Calculated properties

tetragonal indium phosphate in #141 / r2SCAN / weighted surface energy of the Wulff shape: 0.83 J m⁻² / relative area of the most exposed facet family in the Wulff construction: 58 % / equilibrium morphology flatness: 1 / elongation of the Wulff polyhedron: 1.74 / particle sphericity from the Wulff construction: 0.86 / formation energy ΔEf for a 5 nm crystallite: -2.136 eV per atom
tetragonal ZrNiCuSi₂ in #129 / a learned potential, on a structure that the potential relaxed and DFT didn't / volume of the MLFF-optimized structure without DFT optimization: 13.84 Å³/atom / E_f (MLIP energy and geometry, not DFT-relaxed): -0.653 eV per atom / MLP-predicted formation energy with respect to competing phases for a structure relaxed by the MLP only, without DFT: 7 meV/atom
monoclinic RbKZrO₃ in #15 / r2SCAN+rVV10 / mean atomic volume: 19.0 Å³/atom
GaAs with 1×10¹³ cm⁻³ Si / VASP (r2SCAN) / binding energy Eb: 30.4 meV / root mean square (RMS) radius: 3.75 nm / temperature of free-carrier freeze-out: 35.1 K
orthorhombic cadmium orthogermanate in #33 / r2SCAN+rVV10 / mean atomic volume: 13.0 Å³/atom; vs observed: Cd2GeO4 (Pnma): volume = 13.54 Å³/atom (diffraction)
tetragonal Ba₂YO₃F in #129 / r2SCAN / shear modulus: 37 GPa / E: 96 GPa
AlB2-type zirconium diboride, (202̄1) slab / PBE / surface energy γ: 3.41 J m⁻²
cubic YPdPb in #216, (1 1 1) slab / r2SCAN+rVV10 / surface energy γ: 1.27 J m⁻²
rhombohedral InHf₂Te₄ in #160 / r2SCAN+rVV10 / E_f: -0.77 eV per atom
tetragonal KRh₂As₂ in #139, (0 0 1) slab / r2SCAN+rVV10 / surface energy γ: 0.49 J m⁻²
rhombohedral sodium tantalate in #148 / TASK / calculated difference between the minimum direct gap and the fundamental gap with the TASK functional: 0.01 eV
Si: the Si(001) surface with 6 O added, structure a5d0bf / our DFT code (PBEsol) / energy change from the start: -1.05 eV
hexagonal Cu₅Ga in #189 / r2SCAN / mean atomic volume: 11.8 Å³/atom
hexagonal ZrNiP in #187 / PBEsol / mean atomic volume: 14.4 Å³/atom
PaB2 in P6/mmm, (10-11) surface / PBE / surface energy γ: 2.30 J m⁻²
Si(100) with (CH₃)₂PH adsorbed at a Ge–Ge surface dimer / Serenity (CCSD(T)-in-PBE projector embedding) / binding energy for nondissociative adsorption: 1.55 eV / activation energy for hydrogen transfer: 0.976 eV / adsorption energy E_ads of the dissociated molecule (positive if exothermic): 2.50 eV / energy gain upon dissociation: 0.952 eV
Ca5Au3 in I4/mcm / PBE / theoretical density: 5.80 g/cm³ / energy above the convex hull of competing phases: -3 meV/atom / atomisation energy per atom: 3.03 eV per atom / DOS(EF): 0.59 per eV per atom
BP:Be ([Be] = 10^20.4 cm⁻³, growth temperature 1000 °C, anion share 0.6) / VASP (PBEsol with hybrid band edges) / decimal logarithm of the hole number density per cubic centimetre: 19.93 / EA − EV: 0.0792 eV / log10 of the compensating charge density in cm⁻³: 19.74 / supersaturation in energy terms: 0.800 eV
monoclinic La₃AsS₃ in #5 / a search for surface states (r2SCAN+rVV10) / calculated combined extension of occupied and unoccupied surface states into the gap: 0.00 eV / calculated extent of occupied surface states into the band gap: 0.00 eV / calculated extension of empty surface states into the gap from the conduction band edge: 0.00 eV
trigonal zinc perrhenate in #164 / r2SCAN / mean atomic volume: 16.3 Å³/atom
tetragonal Sr₃GeO₅ in #130 / r2SCAN / mean atomic volume: 15.4 Å³/atom
orthorhombic BaLa₂Rh₃Si₃ in #59 / r2SCAN+rVV10 / mean atomic volume: 22.2 Å³/atom
YNiSb in F-43m / r2SCAN+rVV10 / mean atomic volume: 20.9 Å³/atom; vs observed: volume = 20.96 Å³/atom (diffraction)
monoclinic PdPtSi in #12 / r2SCAN / mean atomic volume: 15.4 Å³/atom